{"compound": "ZrHfCSb", "space_group": "#187", "method": "DFT-PBEsol", "resistivity ρ at 300 K [micro-ohm cm]": 21.6}
{"compound": "HgBeS2", "space_group": "#8", "method": "DFT-HSE06", "computed Eg^dir [eV]": 2.116}
{"compound": "ordered PbCdS1.5Se0.5", "space_group": "#166", "system": "+3.6% [1-100]/[0001] shear strain", "method": "DFT-PBEsol", "remark": "without LO-TO splitting", "maximum zone-center phonon frequency (no LO-TO splitting) [1/cm]": 245}
{"compound": "IrLiK2Br6", "space_group": "#164", "method": "DFT-PBEsol", "remark": "without LO-TO splitting", "maximum zone-center phonon frequency (no LO-TO splitting) [1/cm]": 274}
{"compound": "ordered Mg0.5Zn0.5PbBr4", "space_group": "#12", "method": "HSE06+D3(BJ)", "computed Eg^dir [eV]": 3.929}
{"compound": "ZnCuAgSiSe4", "space_group": "#82", "system": "+1% (100) biaxial strain, out-of-plane dimension fixed", "method": "HSE12", "computed energy gap [eV]": 1.75}
{"compound": "magnesium indium sulfide", "space_group": "#111", "method": "BLYP", "effective mass of electrons [m_0]": 0.21}
{"compound": "Hf3P4", "space_group": "#166", "method": "DFT-PBEsol", "atomic volume [Å^3/atom]": 17.2}
{"compound": "Sr2CoZnO2Se2", "space_group": "P3m1", "system": "-1.5% uniaxial strain along [11-20], other dimensions held", "method": "DFT-HSE06", "remark": "not the ground state; without LO-TO splitting", "maximum zone-center phonon frequency (no LO-TO splitting) [1/cm]": 634}
{"compound": "SnAl2Fe3", "space_group": "#164", "method": "DFT-PBEsol", "elastic stiffness constant C13 [GPa]": 104.6, "elastic stiffness constant C33 [GPa]": 350.1, "elastic stiffness constant C44 [GPa]": 94.03, "maximum local spin moment [Bohr magnetons]": 0.449, "Poisson's ratio νH in the Hill approximation": 0.268, "polycrystalline longitudinal elastic wave velocity vl [km/s]": 6.568}
{"compound": "Ni2CuGa", "space_group": "I-4m2", "method": "BEEF-vdW", "E_form [eV atom⁻¹]": -0.21}
{"compound": "germanium disulfide", "space_group": "#152", "system": "+0.75% equibiaxial strain in (0001)", "method": "DFT-HSE06", "atomic volume [Å^3/atom]": 23.9, "lab value": "unstrained GeS2 (I-42d): volume 22.88 Å³/atom (diffraction)"}